DFT results

Within MS1, orthorhombic GeSi5Sn2 [#46] (remark: doubtful: it includes the strain energy of another functional's geometry) is found to have a heat of formation of 0.17 eV/atom.
triclinic AgAlHg2S2Se2 [#1] was studied in DFT (PBEsol), where its heat of formation equals -0.43 eV/atom.
corundum-type Mg4Ta2O9 [P-3c1] (P-3c1 order with 50% unlike pairs) was studied in DFT (LDA) (remark: doubtful: it includes the strain energy of another functional's geometry), where its heat of formation equals -3.25 eV/atom.
rhombohedral Fe3Ta2V [#166] was studied in vdW-DF2, where its heat of formation equals -0.22 eV/atom.
Within MACE-MPA-0 (machine-learned potential), trigonal Ge2Ir5Ni2Si2 [#156] is found to have a heat of formation of -0.26 eV/atom.
L12 MnPt3 was studied in DFT (r2SCAN), where its heat of formation equals -0.52 eV/atom.
alpha-magnesium sesquicarbide was studied in DFT (PBEsol), where its heat of formation equals 0.18 eV/atom. Experimentally, Mg2C3 (Pnnm) has a formation enthalpy of 79.5 kJ/mol (quoted from the NIST-JANAF tables).
orthorhombic La2OsRhSi4 [#38] was studied in OFR2, where its heat of formation equals -0.87 eV/atom.
Pb2TaO4 [I4/mmm] was studied in DFT (PBEsol), where its heat of formation equals -1.83 eV/atom.
monoclinic Cu3Mg2S6Zn [#10] was studied in PET-OMAD-S (machine-learned potential), where its heat of formation equals -0.62 eV/atom.
tetragonal GeTaY [#129] was studied in r²SCAN+SOC (remark: doubtful: it includes the strain energy of another functional's geometry), where its heat of formation equals -0.68 eV/atom.
tetragonal Co3Fe3Pt2 [#115] was studied in SevenNet-l3i5 (machine-learned potential), where its heat of formation equals -0.15 eV/atom.
Within rVV10, triclinic C6H7FO3 [#1] is found to have a heat of formation of -0.40 eV/atom.
cubic C6Cs2FeLiN6 [#225] was studied in MS1, where its heat of formation equals -0.18 eV/atom.
C4H10F4SnS2 [P21/c] was studied in r²SCAN+D3(BJ), where its heat of formation equals -0.79 eV/atom.
Within DFT (PBEsol), cubic GaHgIr2 [#221] is found to have a heat of formation of 0.07 eV/atom.
Within PET-OMat-S (machine-learned potential), trigonal C3MoSiZr [#156] is found to have a heat of formation of 0.13 eV/atom.
trigonal Fe2Ga2Te5 [#164] was studied in rVV10 (remark: not the ground state), where its heat of formation equals 0.00 eV/atom.
Within PET-OMat-S (machine-learned potential), hexagonal C2Hf3S2Zr [#187] (P-6m2 order with 20% unlike pairs) is found to have a heat of formation of -1.38 eV/atom.
orthorhombic SbSc2Te [#59] was studied in DFT (PBEsol), where its heat of formation equals -1.14 eV/atom.
tetragonal HgK2Se4Sn [#121] was studied in DFT (LDA), where its heat of formation equals -0.75 eV/atom.
AuInS2 [I-42d] was studied in revTPSS (remark: doubtful: it includes the strain energy of another functional's geometry), where its heat of formation equals -0.16 eV/atom.
Within SCAN, trigonal Nb2Ni3Si4 [#164] (remark: doubtful: it includes the strain energy of another functional's geometry) is found to have a heat of formation of -0.30 eV/atom.
trigonal ReTe4W [#164] was studied in DFT (LDA) (remark: doubtful: it includes the strain energy of another functional's geometry), where its heat of formation equals 0.07 eV/atom.
Within PET-OMat-S (machine-learned potential), rhombohedral Pb3Pt2Se3Te2 [#166] is found to have a heat of formation of -0.21 eV/atom.
monoclinic Co2GePt2Si3 [#6] was studied in LAK (remark: doubtful: it includes the strain energy of another functional's geometry), where its heat of formation equals -0.36 eV/atom.
Within r²SCAN+rVV10, monoclinic C2H9N4O4P [#9] is found to have a heat of formation of -0.80 eV/atom.
Within DFT (r2SCAN), orthorhombic bismuth nickelate [#62] (remark: doubtful: a missing or small moment may come from starting with too little spin, or none) is found to have a heat of formation of -1.13 eV/atom.
rhombohedral Al7Hg2Y3 [#166] was studied in DFT (LDA) (remark: doubtful: it includes the strain energy of another functional's geometry), where its heat of formation equals -0.51 eV/atom.
Within MACE-MPA-0 (machine-learned potential), tetragonal Al3Co2HfNi2 [#115] is found to have a heat of formation of -0.57 eV/atom.
monoclinic Ru3Ta2 [#12] was studied in DFT (PBEsol), where its heat of formation equals -0.13 eV/atom.
monoclinic C2H6Cl2SSe [#4] was studied in DFT (PBEsol) (remark: doubtful: it includes the strain energy of another functional's geometry), where its heat of formation equals -0.27 eV/atom.